DFT results

formula  symmetry  experiment  method  remark  energy of formation [eV/atom]
ordered Ta0.5Nb0.5Re2Mo  P-4m2  -  SCAN  doubtful: it includes the strain energy of another functional's geometry  -0.1
ordered MgS0.4Se0.2Te0.4  C2/m  -  r²SCAN  -  -1.3
Y2ZnIn  P4/mmm  -  PBEsol  -  -0.5
V5Pd  P4/mmm  -  WC  doubtful: it includes the strain energy of another functional's geometry  -0.1
Ga6NP4As  P3m1  -  r²SCAN  -  -0.4
Fe5Co2Sn  I4/mmm  -  MS-B86bl  doubtful: it includes the strain energy of another functional's geometry  -0.1
C5H7F2N5  Pnma  -  SevenNet-0+D3(BJ) (machine-learned potential)  -  -0.5
Cs3H2F  Immm  -  HSE06  -  -1.0
In7P2As4Sb  R3m  -  N12  -  -0.1
ScAgNiGa  P63mc  -  PET-OMat-S (machine-learned potential)  -  -0.4
AmO2  I41/amd  AmO2 (Fm-3m): formation enthalpy -932.3 kJ/mol (298 K, solution calorimetry)  PBEsol  -  -3.0
Si4CN3  Cmmm  -  PET-MAD-S 1.6 (machine-learned potential)  -  0.3